Computed values

Compound & Symmetry & System & experimental value & Method & Remark & Result \\
\hline
HfSn2GeO8 & Cmm2 & +1.5% uniaxial strain along [100] & - & LDA & - & longest Ge bond length in the first coordination shell 1.929 Å; average strain perpendicular to the loading direction -0.266 % \\
γ-TiCu & P4/nmm, no. 129 & -1% (100) biaxial strain & unstrained TiCu (P4/nmm): volume = 14.22 Å³/atom (diffraction) & PBEsol & - & average volume per atom 14 A^3/atom \\
orthorhombic TiTa & Cmmm, no. 65 & - & - & PBEsol & - & transverse elastic wave velocity in the polycrystal 1.965 km s⁻¹; elastic Debye temperature θD 256.5 K \\
Ga3NSb2 & Immm & - & - & r2SCAN+rVV10 & - & average DOS within approximately ±0.2 eV of the Fermi level 0.270 states/eV per atom \\
La2Si2O7 & P21/m & +1.5% biaxial strain in the (001) plane, other dimensions held & - & HSE06 & - & computed Eg^dir 6.603 eV \\
monoclinic ordered Hf₀.₅Zr₀.₅N & C2/m, no. 12 & - & - & PET-OMat-S (machine-learned potential) & without LO-TO splitting & ω_max(Γ) 498 1/cm \\
monoclinic Ba₂SrTi₃O₉ & Cm, no. 8 & +1% (001) biaxial strain & - & rigid-ion Morse (force field) & doubtful & energy relative to the unstrained structure 2.894 meV atom⁻¹; average in-plane normal stress (+ tensile, − compressive) 3.618 GPa \\
rhombohedral NiFe & R3̄m, no. 166 & - & Fe0.5Ni0.5 (alloy, Fm-3m): saturation moment per atom = 1.56 μB (single crystal, 300 K, disordered, volume magnetization) & PBE & - & net magnetic moment μ 1.6 Bohr magnetons per atom \\